| Crystal | Symmetry | System | Method | Remark | Volume [Å3/atom] | lab value |
|---|---|---|---|---|---|---|
| Sc2HgIn | Fm-3m | - | AM05 | - | 21.4 | - |
| Tl2PdCl3Br | Amm2 | uniaxial strain ε = +0.8% along [001] | r2SCAN | - | 31.9 | - |
| SrLaNb2O6 | I-42m | - | PBEsol | - | 12.9 | - |
| GaAl2P3 | P3m1 | uniaxial strain ε = +1% along [0001] | GFN1-xTB (tight binding) | - | 21.9 | - |
| CeCo2P2 | I4/mmm | - | SevenNet-0 (machine-learned potential) | - | 14.4 | - |
| NbRuC | P3m1 | - | PET-MAD-S 1.6 (machine-learned potential) | - | 12.9 | - |
| V2WTi | Fm-3m | at p = 3 GPa | r2SCAN+SOC | - | 14.4 | - |
| Sc3RuAl2 | P4/mmm | - | r2SCAN+D3(BJ)-ATM | - | 18.1 | - |
| LaW2Si2C | P4/mmm | - | rVV10 | - | 16.8 | - |
| MoPd3 | P63/mmc | - | PBEsol | - | 14.6 | - |
| NaZnAsO4 | I-4 | uniaxial strain ε = +2% along [100] | SevenNet-l3i5 (machine-learned potential) | - | 15.3 | - |
| GeSb2Te4 | R3m | - | r2SCAN+rVV10 | - | 31.5 | - |
| Al2At3 | I41/amd | - | PBEsol | - | 34.7 | - |
| alpha-BeI2 | Ibam | - | rev-vdW-DF2 | - | 33.6 | volume = 34.29 Å³/atom (diffraction) |
| GeSi3C6 | Cm | at 15 GPa | GFN1-xTB (tight binding) | doubtful: it relaxed to a cell whose proportions differ from the given one's by over 8% | 9.7 | - |
| A15 Nb3Ge | Pm-3n | uniaxial strain ε = +3% along [001] | PET-OMat-S (machine-learned potential) | - | 17.5 | unstrained Nb3Ge (Pm-3n): volume = 17.25 Å³/atom (diffraction) |
| ZrTiB4 | P6/mmm | 2 + 2 superlattice | HSE06 | - | 9.3 | - |
| Cs3SO4Cl | P-43m | - | HSE06 | - | 28.8 | - |
| PbSnSSe | P2/m | +1.6% (010) biaxial strain | PBEsol | - | 26.5 | - |
| VGa3 | I4/mmm | - | SevenNet-0 (machine-learned potential) | - | 14.9 | - |
| Sn2Si3Se6 | C2 | - | HSE06 | - | 24.3 | - |
| Rb2AgNbO4 | I-4 | - | HSE06 | - | 20.0 | - |
| Ag3VTe4 | P-43m | - | LAK | - | 35.8 | - |
| PbCd3Se3Te | Pmm2 | +1.5% (010) biaxial strain | r2SCAN | - | 33.4 | - |
| V2In | I4/mmm | uniaxial strain ε = +3% along [001] | r2SCAN | - | 16.1 | - |
| Zn2SnTe4 | I-4 | - | WC | - | 30.6 | - |
| Ga2Sb4N3As3 | Pmm2 | - | HSE06 | - | 20.0 | - |
| Ti3WAl4 | C2 | - | PBEsol | - | 15.5 | - |
| ZrSn2S3Se3 | P3m1 | +0.5% (0001) biaxial strain | PET-OMat-S+D3(BJ) (machine-learned potential) | - | 24.2 | - |
| SnPb3Te4 | Pm-3m | - | HSE06 | - | 34.0 | - |
| zinc blende AlN | - | uniaxial strain ε = -0.5% along [111] | r2SCAN | - | 10.4 | unstrained AlN (P63mc): volume = 10.43 Å³/atom (diffraction) |
| V2Pd | P4/nmm | at p = 2 GPa | PBEsol | - | 13.4 | - |